Computed values

Within HSE06, Rb2Zn3Te2Se2 in C2 is found to have a volume per atom of 30 Å3/atom.
Within r2SCAN+rVV10, ScCsI₃ in #194 is found to have a ΔEf of -1.5 eV atom⁻¹.
Within HSE06, HgRh2S4 in Fd-3m is found to have a theoretical direct band gap of 1.82 eV and a theoretical band gap in the presence of spin-orbit coupling of 1.70 eV.
Within PBEsol, from the optical spectrum, Sn₂ReP₂ in #187 (wavelength: 633, thickness: 10) is found to have a ħω_p (Drude) of 5.59 eV.
In experiments on CdTe (F-43m), the band gap is 1.44 eV (298 K). zinc-blende CdTe in F-43m was studied in HSE06, where its theoretical Eg equals 1.5 eV.
wurtzite-derived Mg₂PN₃ was studied in r2SCAN+rVV10, where its magnetic moment equals 0.0 μB per atom.
MgHgIn in P4mm was studied in r²SCAN, where its width of the photon-energy range with indefinite permittivity equals 0.00 eV, its CIE 1976 a,b chroma equals 1, its lightness L* equals 96, its color coordinate a* equals 0.00, its CIELAB yellow-blue coordinate b* equals 1 and its lowest of the three principal plasma energies equals 5.97 eV.
TiCoGe in P-62m was studied in PBEsol, where its crystallographic density Dx equals 7.49 g/cm^3 and its total density of states (TDOS) at EF equals 0.76 per eV per atom.
Within r2SCAN+rVV10, Ba2Mg2SeS3 in C2/m is found to have a volume per atom of 27 Å3/atom.
SrNaSb in #62 was studied in r2SCAN+rVV10, where its volume per atom equals 32 Å3/atom.
When Bi2Te3 (R-3m) is measured, the band gap is 0.13 eV (298 K). Bi₂Te₃ (bismuth telluride) in #164 was studied in HSE06, where its theoretical Eg equals 1.1 eV.
Within HSE06, CaBiO2Cl in P21/m is found to have a theoretical Eg of 4.7 eV.
NbO₄Cl in #4 was studied in r2SCAN+D4, where its theoretical Eg equals 1.9 eV.
Within r²SCAN, BaBi2S4 in Pnma is found to have a static εr of 43.
Li3Tc2Si4 in P-3m1 was studied in PBEsol, where its magnetic moment equals 0.0 μB per atom.
Ti₃K₅O₆F₅ in #4 was studied in r2SCAN, of the electrons alone, at long wavelengths, where its refractive index (RI) equals 1.822 and its optical anisotropy Δn equals 0.344.
Within r2SCAN+D4, Sc₂(CN₂)₃ (scandium carbodiimide) in #12 is found to have a ΔEf of -0.9 eV atom⁻¹.
Be₂MgCl₆ in #15 was studied in r2SCAN+rVV10, where its ΔEf equals -1.8 eV atom⁻¹.
Within r2SCAN+rVV10, Ti₃C₂Cl₂ in #164 is found to have a magnetic moment of 0.0 μB per atom.
Within time-dependent LDA, Li2BaSiS4 in I-42m is found to have a main EELS peak energy (TDDFT) of 20.0 eV.
VTaCaO₆ in #8 was studied in r2SCAN+rVV10, where its ΔEf equals -3.0 eV atom⁻¹.
When Zr5Si3 (P63/mcm) is measured, the volume is 18.71 Å³/atom (diffraction). Mn5Si3-type Zr₅Si₃ in #193 was studied in r²SCAN, where its volume per atom equals 19 Å3/atom.
Co₂GdB₆ in #71 was studied in PBEsol, Reuss's bound at 300 K, where its Reuss-averaged bulk modulus at 300 K (PBEsol) equals 232.1 GPa.
Within r²SCAN, In₃O₆B in #176 is found to have a magnetic moment of 0.0 μB per atom.
Within PBE, PbInIr₃S₂ in #166 is found to have a volume per atom of 19 Å3/atom.
Within r²SCAN, Mg2Pt in P4/nmm is found to have a crystallographic density Dx of 7.33 g/cm^3, an energy above the lowest-energy combination of other phases of 99 meV/atom, an atomization energy per atom of 3.67 eV atom⁻¹ and a total density of states (TDOS) at EF of 0.34 per eV per atom.
Within r²SCAN, CaRe₂O₈ (calcium perrhenate) in #12 is found to have a volume per atom of 19 Å3/atom.
TaCd₂Na₃O₆ in #12 was studied in r²SCAN, where its volume per atom equals 13 Å3/atom.
A15 niobium-germanium was studied in r²SCAN (remark: the magnetic order is undecided), where its largest atom-resolved magnetic moment equals 0.09 μB, its μ_0M_s equals 0.09 T, its modulus of the electron spin polarization P(EF) equals 9 % and its ferromagnetic stabilization energy relative to the lowest competing magnetic order equals 1.5 meV per magnetic atom.
LuCuO2 in R-3m (temperature: 300) was studied in Boltzmann equation in PET-MAD, on a structure that the potential relaxed and DFT didn't, where its wave-like tunneling fraction of κL at 300 K from the Boltzmann transport equation with a machine learning potential equals 1 %, its 4ph share of the total scattering rate of heat-carrying phonons at 300 K (phonon BTE with an ML potential) equals 11 % and its thermal-conductivity-weighted median phonon mean free path at 300 K from the BTE with a machine-learning interatomic potential equals 89.7 nm.
Within PBEsol, PdPtIn2 in Fm-3m is found to have a ΔEf of -0.5 eV atom⁻¹.
KTaSe2 in P63/mmc was studied in HSE06, where its ΔEf equals -1.0 eV atom⁻¹.